beta-TaNO (P21/c, #14) | DFT-PBE | lattice constant a 5.010 Å | b-axis lattice constant 5.067 Å | c-axis lattice parameter 5.224 Å | mass density 10.72 g/cm3 | mean nearest-neighbour (NN) spacing 2.039 Å | β (conventional cell) 99.78 °; vs lab value: a = 4.967, b = 5.035, c = 5.183 Å (baddeleyite (monoclinic), 300 K, powder XRD, on the paper's own axes)
trigonal InBNSb (P3m1, #156) | DFT-PBEsol | lattice constant a 3.598 Å | c-axis lattice parameter 6.114 Å
HfZrS4 (C2/m) | PBE+D3(BJ) | lattice constant a 13.07 Å | b-axis lattice constant 3.616 Å | c-axis lattice parameter 6.263 Å | mass density 5.087 g/cm3 | mean nearest-neighbour (NN) spacing 2.539 Å | β (conventional cell) 118.6 °
hexagonal Ba3GaN3 (P63/m, #176) | DFT-PBEsol | lattice constant a 7.940 Å | c-axis lattice parameter 5.713 Å | mass density 5.577 g/cm3 | mean nearest-neighbour (NN) spacing 2.235 Å | shortest interatomic distance 1.911 Å
beta-InSe | PBE+D3(BJ) | lattice constant a 4.018 Å | c-axis lattice parameter 16.82 Å; vs lab value: a = 4, c = 16.62 Å (β, exfoliated flakes, X-ray diffraction)
rhombohedral ordered Zr0.5Ti0.5N (R-3m, #166), Hf replacing Zr (Hf_Zr), on 1 of 7 sublattice sites | DFT (LDA) | lattice constant a 3.085 Å | c-axis lattice parameter 15.03 Å | average of the 6 shortest interatomic distances from the doping site 2.202 Å | per-atom volume change ΔV/V_0 -0.234 %
NiAs-type TiAs (P63/mmc, #194), Cr replacing Ti (Cr_Ti), (0001)-oriented, in-plane biaxial strain of -0.8%, 1 of 18 sites doped | DFT-PBEsol | lattice constant a 3.583 Å | c-axis lattice parameter 6.089 Å | average of the 6 shortest interatomic distances from the doping site 2.523 Å | per-atom volume change ΔV/V_0 -0.390 %
triclinic ordered Si0.75Ge2.25N4 (P1, #1), Sn replacing Ge (Sn_Ge) (site 2 of 9), on 1 of 9 sublattice sites | DFT-PBE | lattice constant a 5.969 Å | b-axis lattice constant 8.227 Å | c-axis lattice parameter 8.227 Å | average of the 4 shortest interatomic distances from the doping site 2.016 Å | per-atom volume change ΔV/V_0 2.535 %
Li3Ag (P63/mmc), Cu substituting for Li, 1 in 18 | DFT-PBEsol | lattice constant a 5.627 Å | c-axis lattice parameter 4.603 Å | average of the 12 shortest interatomic distances from the doping site 2.748 Å | per-atom volume change ΔV/V_0 -3.113 %
monoclinic HfZrTi2Si4 (Pm, #6) | DFT-PBE | lattice constant a 5.164 Å | b-axis lattice constant 3.722 Å | c-axis lattice parameter 6.742 Å | β (conventional cell) 90.11 °
trigonal TiSn2S3Se3 (P3m1, #156) | PBE+D3(BJ) | lattice constant a 3.665 Å | c-axis lattice parameter 17.60 Å
monoclinic ordered Sn0.125Si0.375Ge0.5 (Pm, #6) | DFT-PBE | lattice constant a 7.046 Å | b-axis lattice constant 4.069 Å | c-axis lattice parameter 7.073 Å
tetragonal SrPtGe3 (I4mm, #107), Ca replacing Sr (Ca_Sr), with 11.1% calcium | DFT-PBEsol | lattice constant a 4.471 Å | c-axis lattice parameter 10.11 Å | average of the 17 shortest interatomic distances from the doping site 3.385 Å | per-atom volume change ΔV/V_0 -0.320 %
tetragonal Zr2Si (I4/mcm, #140) | DFT-PBEsol | lattice constant a 6.548 Å | c-axis lattice parameter 5.265 Å; vs lab value: a = 6.612, c = 5.294 Å (CuAl2 type (C16), X-ray diffraction)
Zr2TiN3 (P-3m1), Ta substituting for Zr, 1 in 8 | DFT-PBEsol | lattice constant a 3.133 Å | c-axis lattice parameter 7.656 Å | average of the 6 shortest interatomic distances from the doping site 2.201 Å | per-atom volume change ΔV/V_0 -1.118 %
trigonal WMoS3Se (P3m1, #156) | r2SCAN+D3(BJ) | lattice constant a 3.198 Å | c-axis lattice parameter 12.55 Å
monoclinic InAlO3 (C2/m, #12) | DFT-PBE | lattice constant a 13.02 Å | b-axis lattice constant 3.193 Å | c-axis lattice parameter 5.969 Å | mass density 5.179 g/cm3 | mean nearest-neighbour (NN) spacing 1.856 Å | β (conventional cell) 101.2 °
rhombohedral Mg2GeSiO6 (R3, #146) | DFT (LDA) | lattice constant a 4.821 Å | c-axis lattice parameter 13.49 Å
monoclinic ordered TaAs0.75P0.25 (C2, #5), Si replacing As (Si_As) (site 2 of 2), on 1 of 12 sublattice sites | DFT-r2SCAN | lattice constant a 4.827 Å | b-axis lattice constant 11.62 Å | c-axis lattice parameter 4.822 Å | average of the 6 shortest interatomic distances from the doping site 2.587 Å | per-atom volume change ΔV/V_0 -0.154 %
rhombohedral GeBi2Te4 (R3m, #160) | r2SCAN+rVV10 | lattice constant a 4.316 Å | c-axis lattice parameter 42.49 Å
tetragonal TlInSe2 | DFT-PBEsol | lattice constant a 7.987 Å | c-axis lattice parameter 6.814 Å | mass density 7.290 g/cm3 | mean nearest-neighbour (NN) spacing 2.817 Å | shortest interatomic distance 2.622 Å; vs lab value: a = 8.075 Å, density = 7.18 g/cm³ (tetragonal, single crystal, 293 K)
rhombohedral GeSi2N4 (R3m, #160), Al replacing Ge (Al_Ge) (4-fold site), on 1 of 4 sublattice sites | DFT (LDA) | lattice constant a 5.551 Å | c-axis lattice parameter 13.69 Å | average of the 4 shortest interatomic distances from the doping site 1.858 Å | per-atom volume change ΔV/V_0 0.184 %
GaAl2Sb3 (P3m1) | DFT-PBE | lattice constant a 4.406 Å | c-axis lattice parameter 10.77 Å | mass density 4.486 g/cm3 | mean nearest-neighbour (NN) spacing 2.694 Å | shortest interatomic distance 2.690 Å
Pb4SSe2Te (Pmmm), P substituting for S, 1 in 4 | DFT-r2SCAN | lattice constant a 4.367 Å | b-axis lattice constant 6.231 Å | c-axis lattice parameter 8.797 Å | average of the 6 shortest interatomic distances from the doping site 2.945 Å | per-atom volume change ΔV/V_0 -0.684 %
monoclinic PbCd2Zn3Se6 (Cm, #8) | DFT-PBE | lattice constant a 15.38 Å | b-axis lattice constant 4.217 Å | c-axis lattice parameter 10.71 Å
brucite H2MgO2 (P-3m1, #164) | r2SCAN+rVV10 | lattice constant a 3.134 Å | c-axis lattice parameter 4.611 Å | mass density 2.469 g/cm3 | mean nearest-neighbour (NN) spacing 1.186 Å | mean spacing of neighbouring layers 4.611 Å; vs lab value: a = 3.14, c = 4.76 Å (C6 type), density = 2.4 g/cm³ (brucite)
L11 NiCu (R-3m, #166) | DFT-PBEsol | lattice constant a 2.472 Å | c-axis lattice parameter 12.19 Å | mass density 9.438 g/cm3 | mean nearest-neighbour (NN) spacing 2.472 Å | shortest interatomic distance 2.472 Å
trigonal Sn2S2SeTe (P3m1, #156), biaxially strained by -0.75% in the ordered crystal's own (0001) plane | PBE+D3(BJ) | lattice constant a 3.764 Å | c-axis lattice parameter 12.21 Å
monoclinic ordered Mg0.4Zn0.6Te (Cm, #8) | DFT-PBEsol | lattice constant a 7.573 Å | b-axis lattice constant 4.372 Å | c-axis lattice parameter 18.28 Å
tetragonal ordered Ga0.5Al0.5Sb (P-4m2, #115) | DFT-PBEsol | lattice constant a 4.348 Å | c-axis lattice parameter 12.25 Å | mass density 4.879 g/cm3 | mean nearest-neighbour (NN) spacing 2.657 Å | shortest interatomic distance 2.650 Å
MnP-type NiGe | DFT-PBEsol | lattice constant a 5.298 Å | b-axis lattice constant 3.460 Å | c-axis lattice parameter 5.726 Å | mass density 8.312 g/cm3 | mean nearest-neighbour (NN) spacing 2.324 Å | shortest interatomic distance 2.324 Å; vs lab value: a = 5.381, b = 3.428, c = 5.811 Å (diffraction, on the paper's own axes)
tetragonal BaZrO3 (I4/mcm, #140), Cl replacing O (Cl_O) (site 1 of 2), with 16.7% chlorine | DFT-PBE | lattice constant a 6.011 Å | c-axis lattice parameter 9.293 Å | average of the 2 shortest interatomic distances from the doping site 2.602 Å | per-atom volume change ΔV/V_0 10.42 %